crystal, space group, case, method, remark, result, measured
BC8 Si, -, -, EDIP (force field), -, bulk modulus 122 GPa, "bulk modulus 117 GPa (Si-III (bc8), pressure derivative fixed at 5, compression)"
K2PdCl4, No. 123, -, r2SCAN, -, theoretical band gap 1.72 eV, "optical gap 1.83 eV (single crystal, 8 K, optical absorption)"
MnNb2O6, No. 136, -, PBEsol, doubtful, hole mass (harmonic mean over directions) 1.092 m_e, -
NiZn, No. 123, on the lattice of PdZn, PBE, -, density of states within about 0.2 eV of the Fermi level 0.409 states/eV per atom; mean Fermi velocity 5.899 10⁵ m/s; largest spin moment on one atom 0.000 μB, -
VCrCl6, -, sheet, revPBE, -, magnetic moment 0.62 μB per atom, -
TaSbO5, No. 38, -, SCAN, -, volume 13.6 Å³ per atom, -
Sc2AlN3, No. 164, -, PBEsol, -, bulk modulus 225 GPa, -
MgZnTe2, No. 156, +1.6% biaxial strain in the (0001) plane, CHGNet 0.3.0 (machine-learned potential), -, volume 32.2 Å³ per atom, -
RuPtNi2Si4, No. 6, -1.5% uniaxial strain along [100], PBE, -, volume 13.4 Å³ per atom, -
ScGe2SbTe5, P3m1, +1.5% shear strain between [11-20] and [0001], rev-vdW-DF2, -, mean distance to the nearest neighbour 2.925 Å; shortest distance from Ge to its first shell of neighbours 2.902 Å; longest distance from Ge to its first shell of neighbours 3.113 Å, -
wurtzite AlAs, -, -, r2SCAN, -, transverse speed of sound in a polycrystal 3.446 km/s; elastic Debye temperature 401.6 K, "AlAs (sphalerite, F-43m): Debye temperature 417 K"
CuAu-type NiPt, -, spins alternating (001) planes, RPBE, doubtful: the cell isn't fully relaxed, theoretical band gap 0.00 eV, "Pt0.5Ni0.5 (alloy, disordered fcc, Fm-3m): band gap 0 eV (a metal, no gap)"
IrNi2Cu, No. 63, -, MACE-MPA-0 (machine-learned potential), -, energy relative to the Pmmm order -19.92 meV/atom, -
rutile SnO2, -, -, PBEsol, -, energy relative to the P3221 structure -395.4 meV/atom, -
WMoS4, P-6m2, -, MACE-MPA-0+D3(BJ) (machine-learned potential), -, volume 17.9 Å³ per atom, -
Ga4SeS3, P3m1, "+1.5% biaxial strain in the (0001) plane, other dimensions held", LDA, -, electron effective mass 0.14 electron masses, -
LaLuAl2O6, No. 123, at 3 GPa, PBE, -, volume 10.3 Å³ per atom, -
double perovskite MgBa2TeO6, -, -, r2SCAN, -, electron effective mass 0.37 electron masses, -
NbAs, No. 109, +3.6% uniaxial strain along [001], TPSS, -, volume 18.0 Å³ per atom, unstrained NbAs (I41md): volume 17.39 Å³/atom (diffraction)
Pb4SSe2Te, No. 8, -1.5% biaxial strain in the (100) plane, MACE-MPA-0 (machine-learned potential), -, "energy relative to the unstrained cell 2.491 meV/atom; mean in-plane stress, positive in tension -0.869 GPa", -
Fe3PtPd4Ni4, No. 25, -, MACE-MPA-0 (machine-learned potential), without LO-TO splitting, highest zone-center phonon 243 cm⁻¹, -
VSnS4, -, "two-dimensional (2D) nanosheet, +1% biaxial strain in its plane", r2SCAN, -, work function 6.31 eV, -
cubic perovskite KZnF3, No. 221, -, PBE, -, lowest optical phonon at the zone centre (negative if imaginary) 114.1 cm⁻¹; mean electronic relative permittivity 2.375; long-wavelength refractive index (mean over directions) 1.541; birefringence (extraordinary less ordinary index) 0.000, "electronic permittivity 2.17 (single crystal, infrared reflectivity at room temperature), refractive index 1.53 (at 589 nm)"
KLiTa2O6, No. 5, +1% biaxial strain in the (010) plane, PBEsol, -, lattice constant a 5.322 Å; lattice constant b 9.475 Å; lattice constant c 5.537 Å; density 5.996 g/cm³; mean distance to the nearest neighbour 2.047 Å; shortest distance from K to its first shell of neighbours 2.626 Å, -